{"formula": "body-centered cubic magnesium metal", "xc": "MACE-MPA-0 (machine-learned potential)", "volume [Å3/atom]": 22.7, "observed": "Mg (P63/mmc): volume = 23.24 Å³/atom (diffraction)"}
{"formula": "Fe₂PtPd₅", "sg": "P4/mmm, No. 123", "xc": "PET-OMat-S (machine-learned potential)", "volume [Å3/atom]": 14.7}
{"formula": "InAlPBi", "sg": "Pmm2, No. 25", "xc": "GGA-PBE", "volume [Å3/atom]": 29.3}
{"formula": "AgCuHg", "sg": "Imma, No. 74", "xc": "MACE-MPA-0 (machine-learned potential)", "volume [Å3/atom]": 18.0}
{"formula": "Li₂AgSb", "sg": "Cmcm, No. 63", "xc": "DFT-LDA", "volume [Å3/atom]": 19.0, "observed": "Li2AgSb (F-43m): volume = 17.83 Å³/atom (diffraction)"}
{"formula": "Ti4CN3", "sg": "Cmmm", "case": "+1.2% uniaxial strain along [001]", "xc": "GFN1-xTB (tight binding)", "volume [Å3/atom]": 9.4}
{"formula": "SiGe₃", "sg": "P3m1, No. 156", "xc": "GFN1-xTB (tight binding)", "volume [Å3/atom]": 23.7}
{"formula": "Ga₅InP₂As₄", "sg": "R3, No. 146", "xc": "MACE-MPA-0 (machine-learned potential)", "volume [Å3/atom]": 23.7}
{"formula": "Sn2Cd2SSe3", "sg": "Pm", "case": "at 2 GPa", "xc": "rev-vdW-DF2", "volume [Å3/atom]": 24.0}
{"formula": "TiCo₂PtSi₄", "sg": "Pm, No. 6", "case": "-3% uniaxial strain along [100]", "xc": "GGA-PBE", "volume [Å3/atom]": 13.7}
{"formula": "distrontium rhodate", "sg": "I4/mmm, No. 139", "case": "at 10 GPa", "xc": "PET-OMat-S (machine-learned potential)", "volume [Å3/atom]": 13.1}
{"formula": "potassium metasilicate", "sg": "C2/c, No. 15", "xc": "GGA-PBE", "volume [Å3/atom]": 18.8, "observed": "K2SiO3 (P21/c): volume = 16.80 Å³/atom (diffraction)"}